Simulation summary

## rhombohedral intermetallic NiAgCu4Al2 (11-20) (space group R3m), 8.3 Å thin film
HSE results
work function: 4.72 eV

## trigonal intermetallic Mg3RhCu2 (10-10) (space group P-3m1), 11.4 Å thin film
r2SCAN+D3(BJ)-ATM results
surface energy: 1.51 J/m²

## cubic intermetallic RuPdZnGa (space group F-43m), neutral antisite zinc on the gallium sublattice, periodic cell with 32 atoms
HSE results
density of states within about 0.4 eV of the Fermi level: 0.292 states/eV per atom

## tetragonal intermetallic WRuNi2 (space group P4/mmm)
r2SCAN+rVV10+SOC results
density of states within about 0.4 eV of the Fermi level: 0.710 states/eV per atom

## orthorhombic intermetallic Pd2In (001) (space group Pnma), 8.2 Å thin film
HSE results
work function: 4.29 eV

## tetragonal calcium tantalum germanide (CaTaGe) (space group P4/nmm), (101)-oriented surface, 14.3 Å thin film
optPBE-vdW results
work function: 2.83 eV

## In3Al2Sb5 (space group Cm), neutral In-on-Sb antisite (site 3 of 3), 30-atom cell
r²SCAN results
calculated widest gap near the Fermi level: 0.416 eV
calculated gap between filled and empty levels: 0.000 eV

## Mo4Co4GeSi3 (space group C2), Al substituting for Si (site 1 of 2), 1 in 9
r²SCAN results
density of states within about 0.4 eV of the Fermi level: 0.669 states/eV per atom

## Co5Si (space group P4/mmm), (101) surface, 7.4 Å film
r²SCAN results
magnetic moment: 1.38 μB per atom

## orthorhombic magnesium telluride (MgTe) (space group Cmc21)
r²SCAN results
hole mass (harmonic mean over directions): 0.507 m_e
shear modulus (Hill average): 13.42 GPa
Young's modulus (Hill average): 36.00 GPa
Poisson's ratio (Hill average): 0.342
longitudinal speed of sound in a polycrystal: 3.862 km/s
transverse speed of sound in a polycrystal: 1.894 km/s

## monoclinic intermetallic Y8IrZn2 (space group C2/m)
r²SCAN results
volume: 26.7 Å³ per atom

## trigonal ordered InP0.5As0.5 (space group P3m1), neutral missing arsenic atom (site 3 of 4), 48-atom supercell, elemental reference states
HSE results
remark: doubtful: it includes the strain energy of another functional's geometry
formation energy: 3.00 eV

## tetragonal intermetallic BaMn2Bi2 (space group I4/mmm)
HSE12 results
remark: not the ground state
density of states within about 0.2 eV of the Fermi level: 0.215 states/eV per atom
spin polarisation near the Fermi level: -26.75 %
largest spin moment on one atom: 4.581 μB
expt.: ordered moment = 3.83 μB (for Mn, at 4 K, by neutron diffraction, on a single crystal)

## monoclinic intermetallic Y2Au2Zn3 (space group C2/m)
GGA-PBEsol results
volume: 19.0 Å³ per atom

## monoclinic Ge11C (space group C2), aluminum-on-germanium substitution (site 6 of 6), substituted fraction x = 1/22
r²SCAN results
substitution energy: -0.25 eV

## Ta2IrAl3 (space group P63/mmc)
GGA-PBEsol results
volume: 15.2 Å³ per atom

## rhombohedral magnesium lanthanum hafnium oxide (MgLa2HfO6) (space group R-3), (11-20)-oriented surface, 11.4 Å thin film
MS2 results
ionization energy: 5.89 eV

## monoclinic Al2TeSSe (space group Cc)
WC results
formation energy: -0.76 eV per atom

## La2TeS2 (space group Fddd)
r²SCAN results
volume: 34.9 Å³ per atom

## tetragonal intermetallic Ce2Pd2In (space group P4/mbm), germanium-on-indium substitution, substituted fraction x = 1/6
GGA-PBEsol results
density of states within about 0.4 eV of the Fermi level: 3.583 states/eV per atom
largest spin moment on one atom: 0.001 μB

## Ti7AlO12 (space group P1)
SevenNet-0 (machine-learned potential) results
bulk modulus: 183 GPa

## HgTl, (110) film, about 11 Å thick, with Li for the outermost Hg
HSE results
calculated band gap: 0.00 eV

## monoclinic intermetallic Fe5Ni7 (space group C2/m)
GGA-PBEsol results
lowest optical phonon at the zone centre (negative if imaginary): 152.1 cm⁻¹

## orthorhombic cadmium oxide (CdO) (space group Pmmn), neutral missing cadmium atom (site 1 of 2), Cd-rich limit, 24-atom supercell
AM05 results
remark: doubtful: it includes the strain energy of another functional's geometry
formation energy: 4.96 eV

## tetragonal CuGa3As2Se2 (space group P-4m2), bismuth-on-arsenic substitution, substituted fraction x = 1/8
HSE results
calculated widest gap near the Fermi level: 0.678 eV
calculated gap between filled and empty levels: 0.678 eV

## monoclinic titanium molybdenum silicide (TiMoSi4) (space group C2/m)
GGA-PBEsol results
formation energy: -0.44 eV per atom

## Hf3SnS8 (space group P2/m), sheet, 1 layer
r2SCAN+D3(BJ) results
cleavage energy: 0.32 J/m²

## C15 RbBi2, lead-on-bismuth substitution, substituted fraction x = 1/16
r²SCAN results
remark: doubtful: the k-mesh, or the interpolation on it, may be too coarse
change in volume per atom: 0.372 %

## monoclinic yttrium scandium antimonide (Y5ScSb6) (space group C2/m), tellurium-on-antimony substitution (site 2 of 2), substituted fraction x = 1/18
BEEF-vdW results
remark: doubtful: it includes the strain energy of another functional's geometry
substitution energy: -0.72 eV

## tetragonal intermetallic TiAu2Cu (space group P4/mmm)
r²SCAN results
volume: 15.7 Å³ per atom

## monoclinic rubidium mercury oxide (Rb4Hg2O) (space group C2/m), (110)-oriented surface, 12.4 Å thin film
r²SCAN results
surface energy: 0.15 J/m²

## orthorhombic PbN3Br (space group Pnma)
r²SCAN results
lattice constant a: 7.946 Å
lattice constant b: 4.262 Å
lattice constant c: 11.27 Å
density: 5.730 g/cm³
mean distance to the nearest neighbour: 1.832 Å
shortest distance between two atoms: 1.154 Å